Measurements on CaTaO2N (perovskite, Pnma) find a band gap of 2.4 eV. Calculations on CaTaO2N (calcium tantalum oxynitride) [#26] (at the r2SCAN geometry) with PBE0 yield a theoretical band gap of 3.4 eV.
With HSEsol, we obtain for Sr3Cr2O8 [R-3m] a theoretical band gap of 2.2 eV.
Measurements on Li2In2GeSe6 (Cc) find a band gap of 2.3 eV. Calculations on Li2In2GeSe6 [Cc] (on the r2SCAN+rVV10 structure) with PBE0 yield a theoretical band gap of 2.8 eV.
Measurements on CrSb2 (Pnnm) find a band gap of 0.07 eV (marcasite). With r²SCAN, we obtain for marcasite chromium diantimonide a theoretical band gap of 0.0 eV.
Calculations on zircon-type holmium phosphate with MS2 (remark: 4f levels left out) yield a theoretical band gap of 6.6 eV.
With RPBE, we obtain for NaH [Fm-3m] a theoretical band gap of 3.9 eV.
Experimentally, AlP (F-43m) has a band gap of 2.42 eV (cubic). With HISS, we obtain for zinc-blende AlP [F-43m] (on the r2SCAN structure) a theoretical band gap of 2.6 eV.
In experiments on Ga2Sn2S5 (orthorhombic), the band gap is 2.14 eV. With PBE0, we obtain for Ga2Sn2S5 [Pna21] (on the r2SCAN structure) a theoretical band gap of 3.0 eV.
With rev-vdW-DF2, we obtain for InCl3 (indium(III) chloride) [#12] a theoretical band gap of 3.2 eV.
With HSE06, we obtain for Cs2In2(Te4O10)(TeO3)2 [#2] (at the r2SCAN geometry) a theoretical band gap of 4.3 eV.
Experimentally, Sn3N4 (Fd-3m) has a band gap of 1.6 eV (γ, spinel, direct, approximate). With HSE06, we obtain for γ-tin nitride a theoretical band gap of 1.8 eV.
Calculations on BiMg2VO6 [#62] with HSE06+D3 yield a theoretical band gap of 4.7 eV.